Simulation summary

| compound | symmetry | system | functional | volume [Å^3/atom] | observed |
|---|---|---|---|---|---|
| YZnPO | R-3m | - | r2SCAN+rVV10 | 16.3 | - |
| La3Ni3Sn4 | I-43d | - | DFT-r2SCAN | 23.5 | - |
| Zn2Sn2SbP3 | C2 | - | DFT-r2SCAN | 24.6 | - |
| weberite cadmium pyroantimonate | - | - | DFT-r2SCAN | 12.4 | - |
| Cu2La2Sn | P4/mbm | - | DFT-r2SCAN | 23.8 | - |
| Ag4RbSb2 | R-3m | no spin | DFT-r2SCAN | 26.3 | - |
| Fe2NiB | Pnma | - | DFT-r2SCAN | 9.8 | - |
| chalcopyrite CuS2Tl | I-42d | - | DFT-r2SCAN | 22.3 | volume 21.87 Å³/atom (diffraction) |
| Pb8Te | I4/mmm | - | DFT-r2SCAN | 31.2 | - |
| O4SnTi | I4_1md | - | DFT-HSE06 | 11.2 | - |
| Co4Mn3Si | R-3m | - | DFT-r2SCAN | 11.2 | - |
| Ga3InN4 | Pmn2_1 | - | r2SCAN+rVV10 | 12.2 | - |
| Ag2HgSeSiTe3 | Cm | - | r2SCAN+rVV10 | 29.3 | - |
| pyrite RuS2 | Pa-3 | - | HSE06+D3 | 14.2 | volume 14.72 Å³/atom (diffraction) |
| TaFeGe | Pnma | - | DFT-r2SCAN | 14.5 | - |
| MnSeO3 | Pnma | - | r2SCAN+rVV10 | 12.1 | volume 12.33 Å³/atom (diffraction) |
| Ti2GeO6 | P-31m | - | DFT-r2SCAN | 9.8 | - |
| BeLa15Ni20O10P20 | I4/m | no spin | DFT-r2SCAN | 16.3 | - |
| CPd39Rh26 | R-3 | no spin | DFT-r2SCAN | 14.3 | - |
| Sc4PdTe | P21/m | - | DFT-r2SCAN | 22.0 | - |
| Ba8O48Pt8Te7W | P312 | - | r2SCANh | 15.3 | - |
| Bi7Ca12Ge12O48Sb | R-3 | - | r2SCANh | 13.5 | - |
| Cu2Ti | Cmcm | - | DFT-r2SCAN | 13.1 | - |
| scandium monosilicate | C2/c | - | DFT-HSE06 | 12.0 | - |
| Cu2BeGeTe4 | I-42m | - | DFT-HSE06 | 25.7 | - |
| Fe4Si4Zr3 | Immm | - | DFT-r2SCAN | 14.7 | - |
| CaMnTi2O6 | R3 | - | r2SCAN+U | 11.5 | - |
| La3SiSn | Cmmm | - | r2SCAN+rVV10 | 30.8 | - |
| Y2InSn3 | Amm2 | - | DFT-r2SCAN | 26.1 | - |
| Hf3B4 | Immm | - | r2SCAN+rVV10 | 11.5 | - |
| O6TiV2 | Cm | - | r2SCAN+U | 10.9 | - |
| Bi15O48RhSc16 | R3 | - | DFT-r2SCAN | 13.6 | - |